With G0W0 from r2SCAN (with r2SCAN's spin-orbit coupling added), we obtain for perovskite barium zirconium sulfide a calculated least direct gap by G0W0 with spin-orbit coupling of 2.04 eV and a calculated excess of the least direct gap over the band gap by G0W0 with spin-orbit coupling of 0.00 eV.

With HSE06+D3, we obtain for Ga3CrTe6 (space group P21/m) a volume of 28.7 Å³/atom.

With r2SCAN+U, we obtain for CsVF3 (space group P63/mmc) a density of 4.35 g/cm³.

Calculations on C14 Mn₂Nb (double counting: fixed, bands: r2scan, kelvin: 600) with r2SCAN+DMFT at 600 K with a fixed double counting, paramagnetic yield a paramagnet's gap by DMFT of 0.0 eV, a paramagnet's largest lasting local moment along one axis by DMFT of 0.86 μB and a largest instantaneous local moment along one axis by DMFT of 2.22 μB.

With r2SCAN, we obtain for orthorhombic Ca₂IrO₄ (space group Pbam, No. 55) a formation energy of -2.26 eV/atom.

Calculations on cubic Mn₄ScTi₃ (space group Im3̄m, No. 229) (no spin) with r2SCAN yield a shear modulus of 35.5 GPa and a Young's modulus of 99.5 GPa.

Calculations on rhombohedral B₈Ba₄O₂₄Ti₃V (space group R3̄c, No. 167) with r2SCAN+rVV10 yield a volume of 11.8 Å³/atom.

With r2SCAN+U, we obtain for Mg7VO8 (space group Pmmm) a volume of 9.4 Å³/atom.

Calculations on trigonal AuZn(101̄0) surface (space group P31m, No. 157) with r2SCAN yield a surface energy of 0.94 J/m2.

Calculations on orthorhombic AsBe₂N₃ (space group Cmc2₁, No. 36) with r2SCAN+rVV10 yield a bulk modulus of 206 GPa.

With r2SCAN, we obtain for CuPt2ScO6 (space group P-1) (remark: the magnetic order is undecided) a net magnetic moment of 0.10 μB/atom.

With r2SCAN, we obtain for tetragonal Al₄Co₈Fe₃Zr(113) surface (space group P4/mmm, No. 123) a surface energy of 2.51 J/m2.

Calculations on tetragonal HfNi₆Si (space group P4/mmm, No. 123) with r2SCAN yield a net magnetic moment of 0.00 μB/atom.

Calculations on trigonal indium(III) selenide (space group P3̄m1, No. 164) with r2SCAN+rVV10 yield a bulk modulus of 35 GPa. When In2Se3 (beta' (monoclinic, layered), C2/m) is measured, the bulk modulus is 41.7 GPa (powder, synchrotron XRD in diamond anvil cell).

With r2SCAN, we obtain for monoclinic Cu₅Fe₃ (space group C2/m, No. 12) a formation energy of 0.05 eV/atom.

With r2SCAN+rVV10, we obtain for trigonal MoSe₆V₂ (space group P3m1, No. 156) a density of 6.03 g/cm³, an energy above competing phases of 4 meV/atom and a cohesive energy of 4.38 eV/atom.

Calculations on Li2NiSc2O5 (space group R3m) with HSE06 yield a calculated least direct gap of 4.59 eV.

With r2SCAN, we obtain for Ag7Mg7Fe3AlO3F27 (space group P3) a density of 4.84 g/cm³, an energy above competing phases of 33 meV/atom and a cohesive energy of 4.42 eV/atom.

With r2SCAN, we obtain for CaAs2Se4 (space group C2) a density of 4.18 g/cm³, an energy above competing phases of 28 meV/atom and a cohesive energy of 3.30 eV/atom.

With r2SCAN, we obtain for tetragonal Ga₅Mn₂ (space group P4/mbm, No. 127) a bulk modulus of 83 GPa.

Calculations on orthorhombic Br₃RbSr (space group Cmcm, No. 63) with HSE06 yield a calculated band gap of 5.59 eV.

Calculations on triclinic LaNbO (space group P1̄, No. 2) with r2SCAN yield a volume of 17.6 Å³/atom.

With r2SCAN, we obtain for rhombohedral Cu₂HfO₄ (space group R3̄m, No. 166) (remark: the magnetic order is undecided) a net magnetic moment of 0.07 μB/atom.

With r2SCAN+rVV10, we obtain for monoclinic AgCuPtS₂ (space group P2₁/c, No. 14) a calculated least direct gap of 0.77 eV.